DFT results

Crystal & Space group & Case & Method & Remark & Result & expt. \\
\hline
scheelite-type ScVO$_4$ & I4$_1$/a & Al-for-vanadium substitution, sublattice concentration 1/8 & DD-RSH-CAM & - & theoretical maximum bandgap in the neighbourhood of the Fermi energy 2.455 eV; theoretical energy separation between the highest filled and lowest empty states 0.000 eV; net spin magnetic moment per cell 2 Bohr magnetons; largest atomic spin magnetic moment 0.441 Bohr magnetons & undoped ScVO4 (I41/amd): optical gap 3.49 eV (77 K, lowest band of the luminescence excitation spectrum) \\
FrSnBr$_3$ & Pm$\bar{3}$m & neutral vacant Fr site, 35 atoms per supercell & r2SCAN & - & average outward relaxation of the first-neighbor shell around the defect 0.110 angstrom; maximum change in position of a host atom 0.126 angstrom & - \\
La$_2$NiTiO$_6$ & R$\bar{3}$ & neutral Ni on the La site, 30 atoms per supercell & HSE06 & not the ground state & theoretical maximum bandgap in the neighbourhood of the Fermi energy 3.070 eV; theoretical energy separation between the highest filled and lowest empty states 0.279 eV; net spin magnetic moment per cell 7 Bohr magnetons; largest atomic spin magnetic moment 1.732 Bohr magnetons & - \\
Ge$_6$Si$_3$C & Cm & Bi-for-Ge substitution (site 3 of 6), sublattice concentration 1/18 & PET-OMat-S (machine-learned potential) & - & energy of substitution 1.64 eV & - \\
Sr$_2$AgZn & P4/mmm & neutral vacant Zn site, 32 atoms per supercell & r2SCAN & - & electronic DOS in a window of about ±0.4 eV centered on the Fermi energy 0.743 states/eV per atom & - \\
In$_2$AlAs$_2$Sb & Cm & Se-for-As substitution (site 2 of 4), x_Se = 25% & r2SCAN & - & unit-cell parameter a 22.53 angstrom; cell length b 4.396 angstrom; c lattice constant 7.597 angstrom; average nearest-neighbor distance at the 4-coordinate dopant site 2.722 angstrom; volumetric strain based on volume per atom 3.158 % & - \\
InGa$_3$AlSb$_5$ & P1 & neutral Al on the Ga site (site 1 of 3), 30-atom simulation cell, with respect to the elemental phases & HSE06 & doubtful: it includes the strain energy of another functional's geometry & defect formation energy -0.08 eV & - \\
Pb$_2$SnS$_3$(001) & Immm & slab thickness = 12.4 Å & r2SCAN & - & ionization potential (IP) 4.03 eV & - \\
Hf$_4$Ir$_3$RhAs$_4$ & P$\bar{4}$3m & - & PET-OMat-S+D3(BJ) (machine-learned potential) & - & formation energy -0.89 eV per atom & - \\
EuHg & Pm$\bar{3}$m & neutral vacant Hg site, 32 atoms per supercell & r2SCAN & doubtful & electronic DOS in a window of about ±0.4 eV centered on the Fermi energy 2.290 states/eV per atom & - \\
Zr$_2$MnRh(110) & P4/mmm & slab thickness = 9.0 Å & r2SCAN & - & degree of spin polarisation around E$_F$ -13.35 %; largest atomic spin magnetic moment 3.588 Bohr magnetons & - \\
Co4Pt3Ni & Immm & (010) surface, 9.3 Å film & PBEsol & - & surface energy 2.60 J/m² & - \\